Computed values

HgZn₇S₄Te₄ (#156) by r²SCAN -> lattice parameter along the a axis 4.100 Å, cell length c 27.14 Å
ScZr₄N₄ (#87) by r²SCAN -> lattice parameter along the a axis 7.266 Å, cell length c 4.569 Å, density 6.413 g/cm3, average nearest-neighbor distance ⟨d_NN⟩ 2.199 Å, minimum nearest-neighbour distance 2.188 Å
Ir2In5 (C2/c) by r²SCAN -> lattice parameter along the a axis 14.29 Å, lattice parameter b 5.272 Å, cell length c 7.875 Å, density 11.01 g/cm3, average nearest-neighbor distance ⟨d_NN⟩ 2.725 Å, lattice parameter β (conventional cell) 102.8 deg
CsKS (#62) by r²SCAN -> lattice parameter along the a axis 8.626 Å, lattice parameter b 5.179 Å, cell length c 9.419 Å, density 3.221 g/cm3, average nearest-neighbor distance ⟨d_NN⟩ 3.288 Å, avg. distance from Cs to its 13 NNs 3.870 Å
Mg₂Pt₃Si (#166) by r²SCAN -> lattice parameter along the a axis 5.430 Å, cell length c 11.29 Å
SnSi₃ (#115) by r²SCAN -> lattice parameter along the a axis 4.034 Å, cell length c 17.28 Å
Li₈NbO₆ (#148), S_O center, 4.17% S doping by r²SCAN -> lattice parameter along the a axis 5.512 Å, cell length c 15.47 Å, mean dopant–neighbour distance over the 7 closest atoms 2.280 Å, per-atom volume change ΔV/V_0 3.822 %
HgIn₄As₄Se (#160), Pb_In center (site 2 of 4), 6.25% Pb doping by r²SCAN -> lattice parameter along the a axis 4.344 Å, cell length c 53.33 Å, mean dopant–neighbour distance over the 4 closest atoms 2.766 Å, per-atom volume change ΔV/V_0 1.198 %
tantalum tetratelluride (TaTe₄) (#15), Mg_Ta center, substituted fraction x = 1/6 by r²SCAN -> lattice parameter along the a axis 9.377 Å, lattice parameter b 9.362 Å, cell length c 7.082 Å, mean dopant–neighbour distance over the 8 closest atoms 2.964 Å, per-atom volume change ΔV/V_0 2.407 %
LaYPd₄Al₂ (#187), Cd_Al center, substituted fraction x = 1/8 by r²SCAN -> lattice parameter along the a axis 4.420 Å, cell length c 9.403 Å, mean dopant–neighbour distance over the 6 closest atoms 2.743 Å, per-atom volume change ΔV/V_0 0.773 %
BeCd3Te4 (P-43m), Ag-for-Be substitution, 1 of 4 replaced by r²SCAN -> lattice parameter along the a axis 6.369 Å, mean dopant–neighbour distance over the 4 closest atoms 2.772 Å, per-atom volume change ΔV/V_0 1.859 %
PbCdSn2Se4 (Pm) by r2SCAN+rVV10 -> lattice parameter along the a axis 4.240 Å, lattice parameter b 4.221 Å, cell length c 11.89 Å
MoRuCoSi₃ (#160), Al_Si center (next to 4 Co and 6 Si), substituted fraction x = 1/18 by r²SCAN -> lattice parameter along the a axis 3.893 Å, cell length c 39.90 Å, mean dopant–neighbour distance over the 10 closest atoms 2.605 Å, per-atom volume change ΔV/V_0 0.462 %
BaSr₂Mn₂Si₄O₁₄ (#5) by r²SCAN -> lattice parameter along the a axis 14.66 Å, lattice parameter b 7.789 Å, cell length c 5.165 Å, density 4.280 g/cm3, average nearest-neighbor distance ⟨d_NN⟩ 1.781 Å, lattice parameter β (conventional cell) 93.43 deg [expt.: a = 14.59, b = 7.769, c = 5.141 Å (diffraction structure determination, on the paper's own axes)]
HfSn2S2Se4 (P3m1), P substituting for S (next to 3 Hf), 1 in 8 by r2SCAN+D3(BJ) -> lattice parameter along the a axis 3.754 Å, cell length c 18.27 Å, mean dopant–neighbour distance over the 3 closest atoms 2.555 Å, per-atom volume change ΔV/V_0 -0.809 %
HfVGaN (P-3m1) by r²SCAN -> lattice parameter along the a axis 3.100 Å, cell length c 13.04 Å